With DFT (PBEsol), we obtain for AgInSe [Cmcm] (remark: without LO-TO splitting) a top zone-centre optical mode of 179 1/cm. As measured, unstrained Sr2RuH6 (Fm-3m) has a volume of 12.19 Å³/atom (diffraction). With r2SCAN meta-GGA, we obtain for Sr2RuH6 [Fm-3m] (ε_biax = +2% in the (001) plane) a volume per atom of 12.5 Å^3/atom. Calculations on Y3Co2Ni [P4/mmm] with optB86b-vdW yield a net magnetization of 0.17 μB/atom. Calculations on B27 TiSi (ε_biax = -0.8% in the (100) plane) with r2SCAN meta-GGA yield a D(E) averaged from about 0.2 eV below to about 0.2 eV above EF of 0.275 states/eV per atom, an elastic strain energy of 1.847 meV atom⁻¹ and a mean in-plane stress σ∥ (positive = tensile) of -2.501 GPa. With PBEsol+D3(BJ), we obtain for In2Al3PAs4 [I-4m2] (pressure: 8 GPa) a volume per atom of 21.6 Å^3/atom. Calculations on V7Ge [Pm-3] with r²SCAN+SOC yield a D(E) averaged from about 0.2 eV below to about 0.2 eV above EF of 0.872 states/eV per atom. Calculations on As2Ga2AlSb5 [R3m] with r2SCAN meta-GGA yield a volume per atom of 31.4 Å^3/atom. With r²SCAN+SOC, we obtain for Zn3Al [P63/mmc] a volume per atom of 14.9 Å^3/atom. With DFT (PBEsol), we obtain for Cd5Sn3Se8 [R-3m] (ε_biax = +3% in the (0001) plane) (remark: without LO-TO splitting) a top zone-centre optical mode of 147 1/cm. Calculations on Bi3AsS3Te3 [Pm] with PET-OMat-S+D3(BJ) (machine-learned potential) yield a frequency of the lowest Γ-point optical mode (negative values denote imaginary frequencies) of -98.88 1/cm. With DFT-LDA, we obtain for Hf2RuRh [Fm-3m] (remark: doubtful) an average Fermi velocity of 4.356 10⁵ m/s. With HSE06 hybrid DFT, we obtain for Rb2PdOSe [Imm2] (strained +5.4% in shear between [010] and [001]) (remark: without LO-TO splitting) a top zone-centre optical mode of 424 1/cm. Measurements on CsNO2 (cubic, Pm-3m) find a density of 3.5 g/cm³. Calculations on CsNO2 [C2] with DFT (PBEsol) yield a ρ_calc of 3.057 g/cc, an average nearest-neighbor distance ⟨dNN⟩ of 1.717 Å, a cell parameter a of 7.969 Å, a cell length b of 5.170 Å, a c of 5.046 Å and a conventional unit-cell parameter β of 110.8 °. Calculations on Na2RuBr6 [R-3] with rVV10+SOC yield a D(E) averaged from about 0.2 eV below to about 0.2 eV above EF of 0.564 states/eV per atom, a maximum site-projected spin moment of 1.349 μ_B and a highest atom-resolved orbital moment mL in absolute value of 0.254 μ_B. Calculations on Pb2Sn2SeSTe2 [Pm] with PBE0-1/3+SOC (remark: doubtful: the cells may differ in a second way, such as a distortion that only some of them made, so their differences needn't come from the stated change) yield a calculated band gap Eg of 1.72 eV. Calculations on Rh3PtAl4 [Pmmm] (pressure: 6 GPa) with DFT-LDA yield a volume per atom of 12.9 Å^3/atom. With AM05, we obtain for NbWPd2 [Pmmm] a formation energy per atom of -0.13 eV per atom. With DFT (PBEsol), we obtain for NbNi5 [F-43m] a volume per atom of 11.5 Å^3/atom. Calculations on V5MoSi2 [P-4m2] with optB86b-vdW (remark: doubtful: the average over energy may be far from the value at the Fermi level itself, and can even change the other way) yield a D(E) averaged from about 0.2 eV below to about 0.2 eV above EF of 1.258 states/eV per atom. Calculations on Cd3ZnSTe3 [P3m1] with DFT (PBEsol) (remark: doubtful: the gap is so narrow that the bands may be inverted) yield a hole effective mass (harmonic mean over directions) of 0.143 mₑ. With DFT (PBEsol), we obtain for BSiPN4 [R3] a static dielectric constant κ of 6.8. Calculations on NaTaOCl4 [C2] (ε_biax = -0.8% in the (100) plane) with DD-RSH-CAM yield a calculated minimum direct energy gap of 5.257 eV. Calculations on RaCu2Cl6 [Immm] with PET-MAD-S 1.6 (machine-learned potential) (remark: without LO-TO splitting) yield a top zone-centre optical mode of 344 1/cm. Calculations on delafossite LaCuO2 [R-3m] (+2.4% biaxial strain in the (0001) plane, other dimensions held) with DD-r²SCANH yield a calculated band gap Eg of 4.55 eV.